DFT results

crystal & symmetry & case & functional & result & measured \\
\hline
titanium molybdenum telluride (TiMoTe$_4$) & P$\bar{6}$m2 & +1.2% biaxial strain in the (0001) plane & rVV10 & unit-cell parameter a 3.743 Å; c-axis length 13.85 Å; calculated density 6.465 g cm⁻³; ⟨d$_{NN}$⟩ 2.805 Å; minimum first-shell distance around Te 2.798 Å; longest center-to-vertex distance in the Te coordination polyhedron 2.812 Å & - \\
silver chromium oxide (Ag$_2$Cr$_9$O$_{19}$) & C2/m & - & PBE+U & unit-cell parameter a 12.20 Å; lattice constant b 3.861 Å; c-axis length 15.20 Å; lattice angle β of the conventional cell 103.8 deg & - \\
C49 HfSi2 & Cmcm & - & PBEsol & unit-cell parameter a 3.653 Å; lattice constant b 14.37 Å; c-axis length 3.636 Å; calculated density 8.165 g cm⁻³; ⟨d$_{NN}$⟩ 2.553 Å; shortest Hf nearest-neighbor distance 2.674 Å & a = 3.672, b = 14.57, c = 3.641 Å (diffraction, on the paper's own axes), density 7.98 g/cm³ (theoretical (fully dense)) \\
MgSO & R3m & - & PBEsol & unit-cell parameter a 3.556 Å; c-axis length 11.88 Å; calculated density 2.771 g cm⁻³; ⟨d$_{NN}$⟩ 1.883 Å; minimum first-shell distance around O 1.719 Å; longest center-to-vertex distance in the O coordination polyhedron 1.719 Å & - \\
La$_2$BeSb$_2$Te & P$\bar{6}$m2 & at 6 GPa & r2SCAN & unit-cell parameter a 4.492 Å; c-axis length 11.73 Å; calculated density 5.332 g cm⁻³; ⟨d$_{NN}$⟩ 2.666 Å; minimum first-shell distance around Te 3.321 Å; longest center-to-vertex distance in the Te coordination polyhedron 3.321 Å & - \\
CdI2-type PdTe$_2$ & - & -2% biaxial strain in the (0001) plane & PBE & unit-cell parameter a 4.007 Å; c-axis length 5.320 Å; calculated density 8.118 g cm⁻³; ⟨d$_{NN}$⟩ 2.714 Å; minimum first-shell distance around Pd 2.714 Å; longest center-to-vertex distance in the Pd coordination polyhedron 2.714 Å & unstrained PdTe2 (Cd(OH)2 (C6) type, P-3m1): a = 4.028 Å; unstrained PdTe2 (CdI2 type, P-3m1): density 8.29 g/cm³ (polycrystal) \\
CrGeTe$_2$ & Pnnm & +1.6% biaxial strain in the (001) plane & PBE & unit-cell parameter a 6.908 Å; lattice constant b 7.431 Å; c-axis length 4.039 Å; calculated density 6.085 g cm⁻³; ⟨d$_{NN}$⟩ 2.876 Å; minimum first-shell distance around Ge 2.960 Å & - \\
ordered Cd$_{0.5}$Zn$_{0.5}$Se$_{0.75}$Te$_{0.25}$ & Pmm2 & - & PBE & unit-cell parameter a 4.268 Å; lattice constant b 8.589 Å; c-axis length 6.106 Å; calculated density 5.343 g cm⁻³; ⟨d$_{NN}$⟩ 2.569 Å; minimum first-shell distance around Te 2.673 Å & - \\